compound  space group  system  functional  result  experiment
NaBiGe2O6  R3  compare: mixture  LDA  DFT-LDA atomic volume 10.35 Å^3/atom; LDA formation energy -1.824 eV per atom  -
TaCo₂Ni₇  P4/nmm, tetragonal  compare: mixture  LDA  DFT-LDA atomic volume 10.68 Å^3/atom; LDA formation energy -0.138 eV per atom; LDA max. site moment 1.73 μB  -
Y3Au3Sb4  I-43d  compare: elements  LDA  DFT-LDA atomic volume 22.93 Å^3/atom; LDA formation energy -0.912 eV per atom  volume 23.66 Å³/atom (diffraction)
Ni3Sb  Pmmn  compare: mixture  LDA  DFT-LDA atomic volume 12.03 Å^3/atom; LDA formation energy -0.190 eV per atom  volume 13.02 Å³/atom (diffraction), formation enthalpy -75.3 kJ/mol (δ)